## cubic perovskite BiAlO3 (space group Pm-3m, cubic), starting from the Pm-3m structure
PBEsol results
lattice constant a: 3.754 Å
density: 8.914 g/cm³
mean distance to the nearest neighbour: 2.032 Å
shortest distance from Bi to another atom: 2.654 Å
expt.: BiAlO3 (perovskite, R3c): density = 8.201 g/cm³ (from unit-cell volume)

## Pt3NiGe2Si2 (space group Pm, monoclinic)
PBE results
lattice constant a: 5.589 Å
lattice constant b: 3.630 Å
lattice constant c: 6.049 Å
density: 11.44 g/cm³
mean distance to the nearest neighbour: 2.427 Å
β of the conventional cell: 90.52 °

## Pb3Zr2TiO9 (space group Cm, monoclinic)
PBE results
lattice constant a: 10.27 Å
lattice constant b: 5.826 Å
lattice constant c: 7.171 Å
density: 7.714 g/cm³
mean distance to the nearest neighbour: 2.077 Å
β of the conventional cell: 90.78 °

## Pd5In3 (space group Pbam), +0.5% biaxial strain in the (010) plane
PBE results
lattice constant a: 5.778 Å
lattice constant b: 11.27 Å
lattice constant c: 4.266 Å
density: 10.48 g/cm³
mean distance to the nearest neighbour: 2.769 Å
shortest distance from Pd to its first shell of neighbours: 2.727 Å
expt.: Pd5In3 (Pbam): a = 5.6, b = 11.02, c = 4.239 Å (diffraction, on the paper's own axes)